DFT results

1. Ni1 P3 Si2 [Imm2], +1.5% [001] uniaxial strain: r²SCAN lattice parameter along the a axis 3.486 Å, lattice constant b 11.02 Å, c 5.365 Å, density 3.348 g/cm3, mean distance to the closest neighbouring atom 2.213 Å, minimum distance from Si to its nearest neighbors 2.253 Å [experiment: Ni1 P3 Si2 (Imm2): a = 3.505, b = 11.071, c = 5.307 Å (X-ray diffraction, on the paper's own axes)]
2. Fe-In-Ga-Al compound Fe8InGaAl6 [Fmmm], FM state: PBEsol lattice parameter along the a axis 5.780 Å, lattice constant b 8.187 Å, c 16.34 Å, density 6.812 g/cm3, mean distance to the closest neighbouring atom 2.473 Å
3. W-Co-Pt-Ni compound W2Co3PtNi2 [Pmm2], -1.5% [001] uniaxial strain: r²SCAN lattice parameter along the a axis 3.529 Å, lattice constant b 5.289 Å, c 5.173 Å, density 14.74 g/cm3, mean distance to the closest neighbouring atom 2.494 Å, minimum distance from Co to its nearest neighbors 2.458 Å
4. calcium selenite [P21/c], (010)-plane biaxial strain: -1.5%: r²SCAN lattice parameter along the a axis 6.305 Å, lattice constant b 6.857 Å, c 8.068 Å, density 3.990 g/cm3, mean distance to the closest neighbouring atom 1.841 Å, minimum distance from O to its nearest neighbors 1.697 Å
5. manganese monotelluride [P63/mmc], (0001)-plane biaxial strain: +2%: PBEsol lattice parameter along the a axis 4.069 Å, c 6.132 Å, density 6.894 g/cm3, mean distance to the closest neighbouring atom 2.805 Å, minimum distance from Te to its nearest neighbors 2.805 Å, longest Te–X distance (X = first-shell neighbor) 2.805 Å [experiment: unstrained MnTe (hexagonal, P63/mmc): density 6 g/cm³ (298 K); unstrained MnTe (α, NiAs type, P63/mmc): a = 4.143 Å (293 K)]
6. Ta-Mn-Ni-Rh compound TaMnNi5Rh [Pmmm], -1.6% [010] uniaxial strain: r²SCAN lattice parameter along the a axis 3.687 Å, lattice constant b 5.054 Å, c 5.172 Å, density 10.89 g/cm3, mean distance to the closest neighbouring atom 2.495 Å, minimum distance from Mn to its nearest neighbors 2.527 Å
7. S6 Si5 [C2/m], +1.6% [100] uniaxial strain: r²SCAN lattice parameter along the a axis 6.333 Å, density 2.722 g/cm3, mean transverse strain ε_trans 0.197 %
8. M-diniobium pentoxide, +2% [110] uniaxial strain: HSE06 lattice parameter along the a axis 20.58 Å, c 3.765 Å, density 4.431 g/cm3, mean distance to the closest neighbouring atom 1.848 Å, minimum distance from O to its nearest neighbors 1.758 Å, longest O–X distance (X = first-shell neighbor) 2.008 Å [experiment: unstrained Nb2O5 (M, I4/mmm): a = 20.44, c = 3.832 Å (X-ray powder diffraction), density 4.4 g/cm³ (X-ray density)]
9. barium calcium ruthenium oxide BaCaRu2O6 [Pmn21]: r²SCAN lattice parameter along the a axis 7.849 Å, lattice constant b 5.584 Å, c 5.555 Å, density 6.486 g/cm3, mean distance to the closest neighbouring atom 2.088 Å, minimum distance from Ba to its nearest neighbors 2.549 Å
10. L12 PtNi3, (111)-plane biaxial strain: +2%: PBEsol lattice parameter along the a axis 3.632 Å, density 12.88 g/cm3, mean distance to the closest neighbouring atom 2.540 Å, minimum distance from Pt to its nearest neighbors 2.540 Å, longest Pt–X distance (X = first-shell neighbor) 2.596 Å, strain perpendicular to the (111) plane -1.321 % [experiment: unstrained PtNi3 (cP4, Pm-3m): a = 3.67 Å]
11. As1 Sb1 Sc2 [R-3m]: r²SCAN lattice parameter along the a axis 3.997 Å, c 19.91 Å, density 5.184 g/cm3, mean distance to the closest neighbouring atom 2.804 Å, minimum distance from Sb to its nearest neighbors 2.924 Å, longest Sb–X distance (X = first-shell neighbor) 2.924 Å
12. Ag-Rh-Co-Al compound Ag3Rh3Co6Al4 [Cm]: PBEsol lattice parameter along the a axis 10.30 Å, lattice constant b 7.742 Å, c 6.984 Å, density 8.740 g/cm3, mean distance to the closest neighbouring atom 2.458 Å, angle β between the conventional lattice vectors a and c 131.7 deg
13. Ti-V-Cr-Ir compound Ti8V3CrIr4 [Pm-3m]: r²SCAN lattice parameter along the a axis 6.201 Å, density 9.450 g/cm3, mean distance to the closest neighbouring atom 2.658 Å
14. C14H26NiO6 [P-1]: r2SCAN+rVV10 lattice parameter along the a axis 5.201 Å, lattice constant b 8.635 Å, c 9.036 Å, density 1.529 g/cm3, mean distance to the closest neighbouring atom 1.131 Å [experiment: a = 8.923, b = 5.283, c = 9.522 Å (single crystal, single-crystal X-ray diffraction, on the paper's own axes)]
15. Sr-La-Cu-Ag compound SrLa2Cu3Ag3 [P-62m], -0.8% [11-20] uniaxial strain: r²SCAN lattice parameter along the a axis 7.864 Å, c 3.936 Å, density 6.975 g/cm3, mean distance to the closest neighbouring atom 2.802 Å, minimum distance from La to its nearest neighbors 3.228 Å, longest La–X distance (X = first-shell neighbor) 3.288 Å
16. Ge13 Si3 [R3m]: r²SCAN lattice parameter along the a axis 3.978 Å, c 77.96 Å, density 4.796 g/cm3, mean distance to the closest neighbouring atom 2.427 Å